Calculated properties

DFT-PBEsol predicts that Co4Ni (Immm) ((100) in-plane biaxial strain of +1.6%, no out-of-plane cell relaxation) has a total magnetic moment per atom of 1.42 μ_B/atom. DFT (LDA) gives Hf2IrGa3 (R-3m) a N(E) within ~0.2 eV of E_F of 0.542 states/eV per atom. HSE06+SOC predicts that Cs3TbF6 (Fm-3m) has a theoretical E_g of 4.69 eV. PBEsol+DMFT gives ScNb2O6 (P21) a max. long-lived d moment (PM state) of 0.226 Bohr magnetons, an instantaneous d-shell moment (maximum over sites) of 1.413 Bohr magnetons and a QP mass enhancement of 1.274. DFT-HSE06 predicts that Zn3CdGa2N2O4 (P1) has a theoretical minimum direct band gap of 2.192 eV. DFT-HSE06 gives MgCd2ZnTe4 (R3m) a theoretical E_g of 1.82 eV. Experiment gives unstrained PbFe0.5Nb0.5O3 (perovskite, Cm) a band gap of 2.55 eV (powder, UV-Vis spectroscopy). DFT-HSE06 predicts that Pb2FeNbO6 (Fm-3m) (+2.4% uniaxial deformation along [110], cell otherwise fixed) (remark: not the ground state; doubtful: two programs disagree under PBEsol) has a theoretical E_g of 2.48 eV. SG4 predicts that GaAl4Sb2As3 (I-4m2) has a softest optical mode frequency at q = 0 (negative if unstable) of 42.75 cm-1. DFT-PBEsol predicts that Co4CuRuAl2 (Cmmm) has a ρ_calc of 8.247 g/cc, a mean nearest-neighbour distance of 2.509 Å, an a-axis length of 5.159 Å, a length of lattice vector b of 6.918 Å, a cell parameter along the c axis of 5.126 Å and an average nearest-neighbor distance at the 12-coordinate Ru site of 2.531 Å. DFT-PBEsol predicts that MgBeZn2Te4 (P3m1) has an a-axis length of 4.249 Å, a cell parameter along the c axis of 14.19 Å, a ρ_calc of 5.047 g/cc and a mean nearest-neighbour distance of 2.578 Å. DFT-PBEsol predicts that SrPb2Te3 (P-3m1) has an average volume per atom of 34.5 A^3/atom. SCAN+rVV10 predicts that PbZrSe3 (Pm-3m) has an average volume per atom of 28.1 A^3/atom. DFT-r2SCAN gives Hf4Ru3Co (Pmmm) ((001) in-plane biaxial strain of +1%, no out-of-plane cell relaxation) a theoretical E_g of 0.00 eV. WC gives FePb (P6/mmm) (up-up-down spin configuration) a N(E) within ~0.2 eV of E_F of 1.152 states/eV per atom, a spin polarization near the Fermi level of 5.07 %, a largest atomic spin magnetic moment of 2.358 Bohr magnetons and a total energy with respect to the ferromagnetically initialised state of 198.6 meV per Fe atom. PET-OMAD-S (machine-learned potential) gives La2Pt2CuAuZn4 (P-4m2) (+2.25% uniaxial deformation along [110], cell otherwise fixed) (remark: doubtful: it relaxed to a cell whose proportions differ from the given one's by over 8%) a strain energy per atom of 3.027 meV/atom and a uniaxial stress (tension positive) of 2.212 GPa. HSE06+D3(BJ) gives Zr3S4Te2 (P3m1) (4.5 GPa) a N(E) within ~0.2 eV of E_F of 0.150 states/eV per atom. PET-MAD-S 1.6 (machine-learned potential) predicts that Cs2Te5 (C2/m) (remark: without LO-TO splitting) has a maximum zone-center phonon frequency (no LO-TO splitting) of 160 cm-1. r2SCAN+rVV10 gives Li2ReCl6 (P-31m) (same cell size and shape as Li2ReBr6) a bulk modulus B_0 of 4 GPa. DFT-r2SCAN predicts that Mg3La4Ag (P4/mmm) has an average volume per atom of 30.4 A^3/atom. r2SCAN+rVV10 predicts that Ti3Pd4Si4 (Immm) has a theoretical E_g of 0.00 eV. DFT-PBEsol predicts that Ag3TlZrS4 (P-43m) (-0.5% biaxial strain in the (001) plane) (remark: doubtful) has an average electron effective mass of 0.59 mₑ. DFT-HSE06 gives CaAs (P-62m) a theoretical E_g of 0.45 eV. DFT-HSE06 predicts that Ba2SnTe3 (C2/c) (3 GPa) has a theoretical E_g of 1.94 eV. DFT-PBEsol predicts that BaPtHgGa2 (I-4m2) has a N(E) within ~0.2 eV of E_F of 0.622 states/eV per atom. DFT-PBEsol gives Sc4RuNi (I422) (4 GPa) a theoretical E_g of 0.00 eV. SevenNet-0 (machine-learned potential) gives Hf4CB (I41md) an average volume per atom of 17.3 A^3/atom. MACE-MPA-0 (machine-learned potential) predicts that YbNiIn2 (Cmcm) (ε_[010] = -3%, uniaxial) has a strain energy per atom of 2.854 meV/atom and a uniaxial stress (tension positive) of -1.444 GPa. DFT-PBEsol gives Mg2AgAlS4 (I-4) an average volume per atom of 21.6 A^3/atom. WC predicts that Fe6GaGe (P4/mmm) has a formation energy from the elements of -0.13 eV/atom. WC predicts that Cd2HgSSe2 (P-3m1) has a theoretical E_g of 0.00 eV. DFT-r2SCAN predicts that strontium metatantalate (P-31m) (+2.4% equibiaxial strain in (10-10)) (remark: doubtful) has a hole effective mass (harmonic mean over directions) of 4.579 mₑ. DFT-r2SCAN gives HfNiGe2 (Pmn21) ((100) in-plane biaxial strain of +3%, no out-of-plane cell relaxation) a N(E) within ~0.2 eV of E_F of 0.433 states/eV per atom, a strain energy per atom of 19.35 meV/atom and an average in-plane stress (σ_xx + σ_yy)/2 (tensile > 0) of 5.822 GPa.